When TaNbRu5Rh (Pmm2) is calculated with PET-OMat-S (machine-learned potential), the bulk modulus is 251 GPa.

When rhombohedral ordered Sc0.5In0.5N (No. 166) (at 2 GPa) is calculated with GW (G₀W₀@PBE), the calculated smallest direct gap is 3.135 eV.

We ran r2SCAN on orthorhombic ordered Zr0.5Ti0.5C (No. 59) and found that its density of states within about 0.2 eV of the Fermi level is 0.130 states/eV per atom.

We ran PBE+D3(BJ) on hexagonal ordered W0.25Mo0.75S2 (No. 187) (+2% biaxial strain in the (0001) plane) and found that its lattice constant a is 3.212 Å, its lattice constant c is 24.01 Å, its density is 5.636 g/cm³, its mean distance to the nearest neighbour is 2.415 Å, its shortest distance from S to its first shell of neighbours is 2.413 Å and its longest distance from S to its first shell of neighbours is 2.420 Å.

When hexagonal silicon carbide (SiC) (No. 187) (+2.4% biaxial strain in the (0001) plane) is calculated with r²SCAN+rVV10 (remark: doubtful), the hole mass (harmonic mean over directions) is 0.736 m_e. Experiment gives unstrained SiC (4H, P63mc) a hole mass of 1 m_e (density-of-states).

When open-framework silicon (Si24) is calculated with LDA, the calculated band gap is 0.39 eV. Measurements on Si (Cmcm) find a band gap of 1.35 eV (Si24, quasi-direct).

We ran r2SCAN on V2O5 (C2/m) (on the lattice of Nb2O5) and found that its calculated smallest direct gap is 1.317 eV. In experiments on unstrained V2O5 (Pmmn), the smallest direct gap is 2.3 eV (powder, diffuse reflectance).

When tetragonal PbMgO2 (No. 129) is calculated with rev-vdW-DF2, the volume is 18.3 Å³/atom.